Computed values

Within DFT (PBEsol), CeIr3B [Pm-3m, No. 221] (-1.6% biaxial strain parallel to (001)) (remark: doubtful) is found to have a density of states within about 0.2 eV of the Fermi level of 1.637 states/eV per atom.
Within HSE03, CaAl2As2 [P63/mmc, No. 194] (lattice fixed to that of CaTl2As2) is found to have a calculated band gap of 0.20 eV.
Within mBEEF, Y3In3Si [Imm2, No. 44] (lattice fixed to that of La3In3Si) is found to have a calculated band gap of 0.00 eV.
IrNi7Ge4 [P-3m1, No. 164] was studied in SevenNet-0 (machine-learned potential), where its lowest optical phonon at the zone centre (negative if imaginary) equals 28.64 cm⁻¹.
Within HSE06 hybrid DFT, Li14MnCuO9 [P3] (+1% biaxial strain in the (0001) plane) (remark: doubtful) is found to have a calculated band gap of 0.27 eV.
MgZnPt6 [Fm-3m, No. 225] was studied in BEEF-vdW, where its volume equals 15.7 Å³ per atom.
Within DFT (PBEsol), VTaSiC3 [P3m1, No. 156] (uniaxially strained by +0.5% along [1-100]) is found to have a density of states within about 0.2 eV of the Fermi level of 0.460 states/eV per atom, an energy relative to the unstrained cell of 0.235 meV/atom and a uniaxial stress, positive in tension of 1.412 GPa.
Within DFT (PBEsol), Y2Ag2ZrTiS8 [C2/m, No. 12] is found to have a volume of 21.9 Å³ per atom.
Within rVV10, C2H7N3O2 [P-1, No. 2] (1 GPa) is found to have a volume of 7.5 Å³ per atom. In experiments on C2H7N3O2 (P-1) at ambient pressure, the volume is 7.98 Å³/atom (293 K, diffraction).
GeSiO4 [I41md, No. 109] was studied in GW (G0W0@PBE), where its calculated band gap equals 5.69 eV.
Within PBEsol+DMFT, Pt3Ni5 [P4/mmm, No. 123] is found to have a calculated band gap of 0.00 eV.
Within HSEsol, AgCd2AlSe4 [P1] (P1 order with 54% unlike pairs) (remark: doubtful: it includes the strain energy of another functional's geometry) is found to have an energy relative to the Cm order of 13.97 meV/atom.
TaAlF5 [Immm, No. 71] was studied in mBEEF (remark: doubtful: it includes the strain energy of another functional's geometry), where its formation energy equals -2.55 eV per atom.
MgMnRh2 [Fm-3m, No. 225] (lattice fixed to that of MgTaRh2) was studied in HSE06 hybrid DFT, where its density of states within about 0.2 eV of the Fermi level equals 0.442 states/eV per atom, its spin polarisation near the Fermi level equals 15.47 % and its largest spin moment on one atom equals 4.288 μB.
V3Nb5 [P4/mmm] was studied in MS2, where its density of states within about 0.2 eV of the Fermi level equals 1.686 states/eV per atom.
Within DFT (PBEsol), TaMn2In [P4/mmm, No. 123] (ferromagnetic (110) planes stacked antiferromagnetically) is found to have a volume of 14.7 Å³ per atom.